{"compound": "TeSO₄", "space_group": "Ima2", "method": "r2SCAN meta-GGA", "hole mass (harmonic mean over directions) [m_e]": 3.788}
{"compound": "Fe₃Al₂B₂(100) surface", "space_group": "Cmmm", "system": "7.2 Å thick", "method": "GGA-PBEsol", "surface energy [J/m2]": 3.10}
{"compound": "Mg2Cd3Te5", "space_group": "Imm2", "system": "(100) surface, 6.9 Å film", "measured": "Cd0.6Mg0.4Te (alloy, F-43m): band gap 2.35 eV (film, 5 K)", "method": "TM", "calculated smallest direct gap [eV]": 2.080}
{"compound": "Al", "space_group": "I4/mmm", "method": "GGA-PBEsol", "remark": "doubtful: the k-mesh, or the interpolation on it, may be too coarse", "lattice constant a [Å]": 2.812, "lattice constant c [Å]": 4.106, "mean distance to the nearest neighbour [Å]": 2.812, "shortest distance between two atoms [Å]": 2.812}
{"compound": "Li₂BaCaP₂", "space_group": "P-3m1", "method": "r2SCAN meta-GGA", "calculated band gap [eV]": 1.06}
{"compound": "In₃AlAs₄", "space_group": "R-3m", "system": "point defect Pb_In (site 2 of 2), 1/12 substitution", "method": "HSE06 hybrid DFT", "remark": "doubtful: it includes the strain energy of another functional's geometry", "substitution energy [eV]": 0.37}
{"compound": "MoIr₃(0001) surface", "space_group": "P6₃/mmc", "system": "4.4 Å thick", "method": "GGA-PBEsol", "surface energy [J/m2]": 2.82}
{"compound": "ScFeAl₅", "space_group": "P4/mmm", "system": "neutral point defect Sc_Al (12-fold site), calculated in a cell of 28 atoms", "method": "v2-sregTM", "remark": "doubtful: the average over energy may be far from the value at the Fermi level itself, and can even change the other way", "density of states within about 0.4 eV of the Fermi level [states/eV per atom]": 0.499}
{"compound": "In₄Al₄As₃Sb₅", "space_group": "Cm", "system": "neutral point defect Inᵢ, calculated in a cell of 32 atoms", "method": "r2SCAN meta-GGA", "largest shift of a host atom [Å]": 0.296}
{"compound": "LaC8", "space_group": "P6/mmm", "system": "(10-11) surface, 12.7 Å film", "method": "r2SCAN meta-GGA", "surface energy [J/m2]": 1.43}
{"compound": "MgHg2ZnS4", "space_group": "R3m", "system": "Ga substituting for Zn, 1 in 4", "method": "r2SCAN meta-GGA", "lattice constant a [Å]": 4.065, "lattice constant c [Å]": 39.87, "mean distance from the doped site to its 4 nearest neighbours [Å]": 2.402, "change in volume per atom [%]": 1.333}
{"compound": "MnGaSn", "system": "thin film exposing the (001) face, t ≈ 12 Å, outermost Sn atoms replaced with In", "method": "r2SCAN meta-GGA", "density of states within about 0.2 eV of the Fermi level [states/eV per atom]": 0.480, "spin polarisation near the Fermi level [%]": 13.30, "largest spin moment on one atom [μB]": 3.215}